DFT results

1. Al₅Cu₃Rh₂ [Cm, #8]: MACE-MPA-0 (machine-learned potential) enthalpy of formation -0.52 eV per atom
2. ordered Ga₀.₅Al₀.₅P [P3m1, #156], (112̄0) slab, t_film = 3.9 Å: PBE surface formation energy 0.61 J/m2
3. ST12 silicon: MACE-MPA-0 (machine-learned potential) V/N 18.0 Å3/atom; vs experimental value: Si (Fd-3m): volume = 20.02 Å³/atom (diffraction)
4. ordered Si₀.₅Ge₂.₅N₄ [R3̄m, #166]: PET-OMAD-S (machine-learned potential) enthalpy of formation -0.32 eV per atom
5. CHf₄N₃ [C2/m, #12]: SevenNet-0 (machine-learned potential) lowest optical phonon frequency at Γ (imaginary shown as negative) 89.88 cm⁻¹
6. N₅Ti₄Zr₄ [P4̄m2, #115]: LDA density of states within about 0.4 eV of the Fermi energy 0.602 states/eV per atom
7. Cd2SSe [R3m]: PET-MAD-S 1.6 (machine-learned potential) enthalpy of formation -0.79 eV per atom
8. O₅Ti₄ [I4/m, #87], N_{O} center (5-fold site), 1-in-20 replacement: GFN1-xTB (tight binding) density of states within about 0.4 eV of the Fermi energy 1.781 states/eV per atom
9. BCT-zinc oxide: MACE-MPA-0 (machine-learned potential) V/N 13.0 Å3/atom; vs experimental value: ZnO (P63mc): volume = 11.90 Å³/atom (293 K, diffraction)
10. Ti2GeSi3 [C2]: PBE lattice parameter along the a axis 4.875 Å, b lattice parameter 8.378 Å, unit cell dimension c 4.954 Å, theoretical density 4.758 g/cc, average distance from each atom to its closest neighbor 2.569 Å, lattice parameter β (conventional cell) 119.4 deg
11. CrKS₇Sb₂ [C2, #5]: PBEsol0 calculated bandgap 2.56 eV
12. C₄TaZr₃ [Pm3̄m, #221]: PBEsol B0 263 GPa
13. GeN₈Si₃Zr₂ [R3̄m, #166]: PBEsol me* 0.58 m0
14. MgTe (magnesium telluride), film, in (101̄0) orientation,, about 7 Å thick, with selenium in place of the outermost tellurium: r2SCAN CBM depth below vacuum 3.68 eV
15. ScInGaAlS6 [R3], Sn substituting for Ga, 1 in 4: WC (remark: doubtful) M_tot per cell 0.172 μB, maximum spin magnetic moment on a single atom 0.025 μB
16. NbPdSi [Pnma, #62], (001) slab, t_film = 14.8 Å: PBEsol average distance from each atom to its closest neighbor 2.499 Å, extent of the slab's atomic coordinates along the surface normal 13.28 Å, minimum distance between any two atoms 2.406 Å
17. tetragonal hafnium oxide, V_{Hf}⁰ center, 24 atoms per supercell: AM05 M_tot per cell 4 μB, maximum spin magnetic moment on a single atom 0.664 μB
18. β-silicon nitride [P6₃/m, #176], (0001) slab, t_film = 7.3 Å: PBE+D3 (remark: doubtful: it includes the strain energy of another functional's geometry) surface formation energy 2.96 J/m2; vs experimental value: Si3N4 (phase not stated): mean surface energy = 1.8 J/m² (clean powder surface)
19. AuCuGe2 [P-3m1], (10-10) surface, 3.4 Å film: PBE average distance from each atom to its closest neighbor 2.466 Å, extent of the slab's atomic coordinates along the surface normal 1.552 Å, minimum distance between any two atoms 2.422 Å
20. BiSb₃Te₆ [Pm, #6], nanosheet, 1 monolayer: HSEsol valence band maximum below the vacuum level 5.34 eV
21. ordered Ta₀.₅Nb₀.₅N [P6̄m2, #187]: PBE (remark: without LO-TO splitting) highest-frequency Γ mode without LO–TO splitting 639 cm⁻¹
22. AsINi₂ [P6̄m2, #187], (112̄0) slab, t_film = 7.5 Å: PBE density of states within about 0.2 eV of the Fermi energy 0.630 states/eV per atom
23. zincblende Si₀.₅Ge₀.₅ [F4̄3m, #216], (110) slab, H-terminated 4.0 Å slab: HSE06@PBE calculated bandgap 2.84 eV; vs experimental value: Si0.5Ge0.5 (alloy, amorphous): optical gap = 1.43 eV (film, hydrogenated a-Si,Ge:H, about 50 at.% Ge, magnetron sputtered, Tauc plot)
24. RuIr [R-3m], (11-20) surface, 8.1 Å film: PET-MAD-S 1.6 (machine-learned potential) surface formation energy 3.10 J/m2